First-principles data

zinc-blende gallium antimonide (space group F-43m), (110) biaxial strain, ε = +0.8%
functional: MACE-MPA-0+D3(BJ) (machine-learned potential)
atomic volume: 29 Å³ per atom

ordered Sn<sub>0.5</sub>Si<sub>0.5</sub>O<sub>2</sub> (space group I4<sub>1</sub>md)
functional: PBE
remark: without LO-TO splitting
highest optical phonon frequency at Γ: 826 1/cm

YSc2N3 (space group P-3m1), -2.4% biaxial strain in the (0001) plane, other dimensions held
functional: MACE-MPA-0+D3(BJ) (machine-learned potential)
remark: without LO-TO splitting
highest optical phonon frequency at Γ: 680 1/cm

ordered Hf<sub>0.75</sub>Zr<sub>0.25</sub>Se<sub>2</sub> (space group C2/m), (100) biaxial strain, ε = -2.4%
functional: PBE+D3(BJ)
energy relative to the unstrained structure: 12.65 meV atom⁻¹
mean in-plane stress σ<sub>∥</sub> (positive = tensile): -3.416 GPa

HfZrSe4 (space group I-4m2), +0.75% biaxial strain in the (001) plane
functional: PBEsol
lattice parameter along the a axis: 5.308 Å
unit cell dimension c: 10.87 Å
volumetric mass density: 6.349 g cm⁻³
mean nearest-neighbour (NN) spacing: 2.637 Å
d<sub>min</sub>(Hf–first shell): 2.622 Å
longest center-to-vertex distance in the Hf coordination polyhedron: 2.655 Å

cesium sodium indium chloride (space group Fm-3m)
functional: vdW-DF2
bulk modulus: 23 GPa

MnLa<sub>3</sub>Br<sub>3</sub> (space group Pm-3m), in the ferromagnetic phase
functional: PBE
density of states N(E) averaged over approximately E<sub>F</sub> ± 0.4 eV: 0.967 states/eV per atom
spin polarisation near the Fermi level: -8.23 %
highest spin magnetic moment among all atomic sites: 2.687 μ_B

arsenic triselenide, freestanding sheet, using the As<sub>2</sub>S<sub>3</sub> cell parameters
functional: PBEsol
EA: 3.8 eV

Ga<sub>2</sub>InAs<sub>3</sub> (space group Cm)
functional: r²SCAN
volumetric mass density: 5.380 g cm⁻³
mean nearest-neighbour (NN) spacing: 2.480 Å

t-hafnium oxide
functional: SevenNet-l3i5+D3(BJ) (machine-learned potential)
isotropic shear modulus μ (Hill approximation): 67.23 GPa
Young's modulus E in the Hill approximation: 179.8 GPa
elastic stiffness c11: 365.6 GPa
elastic stiffness c12: 229.7 GPa
elastic stiffness c13: 60.90 GPa
elastic stiffness c33: 289.2 GPa
experiment: HfO2 (P21/c): shear modulus = 109.2 GPa (powder, sonic resonance at room temperature), Young's modulus = 283.6 GPa (powder, sonic resonance at room temperature)

NbTiPb<sub>2</sub>O<sub>6</sub> (space group P4/mmm), -4.5% strain applied along the [110] axis
functional: MACE-MPA-0 (machine-learned potential)
atomic volume: 13 Å³ per atom

Cu5Pt3 (space group P-6m2)
functional: EAM (force field)
elastic stiffness c44: 31.32 GPa
Poisson's ratio (Hill): 0.411
v<sub>L</sub> (polycrystal): 3.865 km s⁻¹
v<sub>t</sub> (polycrystal): 1.505 km s⁻¹
Debye temperature from elastic constants: 216.7 K